{"compound": "Fe3Co3Pt2", "space_group": "Pmm2", "method": "PBEsol", "volume per atom [A^3/atom]": 12.0}
{"compound": "Sc4CoAu2Ga", "space_group": "No. 166", "method": "r2SCAN+rVV10", "volume per atom [A^3/atom]": 18.0}
{"compound": "Mn2Fe4SiGe", "space_group": "P4/mmm", "method": "r²SCAN", "remark": "doubtful: it relaxed to a cell whose proportions differ from the given one's by over 8%", "volume per atom [A^3/atom]": 11.7}
{"compound": "CaMg2P2", "space_group": "I4/mmm", "method": "MACE-MPA-0 (machine-learned potential)", "volume per atom [A^3/atom]": 21.5}
{"compound": "BeHg5S4Te2", "space_group": "No. 156", "method": "PBEsol", "volume per atom [A^3/atom]": 26.3}
{"compound": "Pt5Si3", "space_group": "No. 55", "method": "BEEF-vdW", "volume per atom [A^3/atom]": 15.6}
{"compound": "lead thiosilicate", "space_group": "No. 11", "method": "MS-B86bl", "volume per atom [A^3/atom]": 26.6, "measured": "Pb2SiS4 (P21/c): volume 24.43 Å³/atom (diffraction)"}
{"compound": "Hf3VMoC5", "space_group": "No. 8", "method": "HSE06", "volume per atom [A^3/atom]": 11.2}
{"compound": "BaSr4Y4", "space_group": "I4/mmm", "method": "PET-OMat-S (machine-learned potential)", "volume per atom [A^3/atom]": 42.7}
{"compound": "Pd2PtC2", "space_group": "No. 5", "method": "r²SCAN", "volume per atom [A^3/atom]": 12.5}
{"compound": "C7H8N4S", "space_group": "No. 4", "method": "r2SCAN+D3(BJ)", "volume per atom [A^3/atom]": 9.9, "measured": "volume 10.49 Å³/atom (296 K, diffraction)"}
{"compound": "K3ErV2O8", "space_group": "No. 164", "method": "r²SCAN", "volume per atom [A^3/atom]": 16.2, "measured": "volume 16.26 Å³/atom (293 K, diffraction)"}